Calculated properties

GW (G0W0 from HSE06) gives monoclinic Ge₄SeTe₂S in Cm (remark: doubtful) a median ħω of optical transitions of 1.602 eV. PET-MAD-S 1.6+D3(BJ) (machine-learned potential) gives the (010) surface plane of monoclinic InGaAsSb in Cm (8.6 Å thick film) a surface energy per unit area of 0.61 J m-2. SevenNet-0 (machine-learned potential) gives Bi4Al3GaO12 in P2 a transverse wave speed c_T in a polycrystalline solid of 2.344 km/s and an elastic-constant Debye temperature T_D of 323.1 K. PBEsol gives P substituting for S (site 1 of 2) in Zn2STe in R3m (1 in 8) a substitution energy E_sub of 1.45 eV. BLYP predicts that the (010) surface of NbCo2B2 in Cmc21 (19.0 Å film) (remark: doubtful: it includes the strain energy of another functional's geometry) has a surface energy per unit area of 2.66 J m-2. PBEsol gives the (110) surface plane of tetragonal Sc₃Zr in P4/mmm (4.5 Å thick film) a surface energy per unit area of 1.25 J m-2. PET-OMat-S (machine-learned potential) gives a K substitutional on Sr (K_Sr) in orthorhombic CsSrCO₃F in Amm2 (sublattice concentration 1/4) a substitution energy E_sub of 3.96 eV. MS-PBEl predicts that AuPS2 in Pm (remark: doubtful: it includes the strain energy of another functional's geometry) has an enthalpy of formation of -0.08 eV/atom. LAK predicts that W2Co3CuNi2 in C2 (remark: doubtful: it includes the strain energy of another functional's geometry) has an enthalpy of formation of 0.36 eV/atom. r2SCAN predicts that a neutral Ni-on-Ga antisite (4-fold site) in La2Ni4InGa3 in P-4m2 (30-atom cell, from the pure elements) has a defect formation energy of 1.33 eV. PBEsol predicts that a (001)-oriented film of VPd (thickness ≈ 12 Å, Ni substituted for the outermost Pd) has an E_vac − E_F of 4.98 eV. r2SCAN gives a neutral Zn vacancy (V_Zn) (next to 12 Zn) in tetragonal AgZn₄ in I4/mmm (25-atom supercell) a near-Fermi-level density of states (DOS, window half-width ≈ 0.4 eV) of 0.256 states/eV per atom. HISS gives a (001)-oriented film of ZrGa₂Al₃ (roughly 12 angstroms thick, using the ordered phase's crystallographic axes, outermost aluminum atoms replaced by indium) a near-Fermi-level density of states (DOS, window half-width ≈ 0.2 eV) of 0.245 states/eV per atom. PBEsol gives a neutral Zn vacancy (site 2 of 2) in Mg3Zn4O7 in Imm2 (28-atom cell) a net magnetic moment of the simulation cell (spin only) of 2 Bohr magnetons and a max. atomic spin moment m_s of 0.351 Bohr magnetons. HSE06 predicts that the (112̄0) surface plane of trigonal Ba₂CdZnO₂S₂ in P3m1 (10.2 Å thick film) has an electron affinity (EA) of 1.76 eV. HISS predicts that neutral Ca on the Fe site (Ca_Fe) in double perovskite Ca₂FeOsO₆ in P2₁/c (40-atom supercell) has a calculated largest eigenvalue gap in the neighborhood of the Fermi level of 0.922 eV, a calculated HOMO-LUMO gap of 0.922 eV, a net magnetic moment of the simulation cell (spin only) of 26 Bohr magnetons and a max. atomic spin moment m_s of 4.250 Bohr magnetons. Measurements on undoped Ca2FeOsO6 (P21/c) find a band gap of 1.2 eV.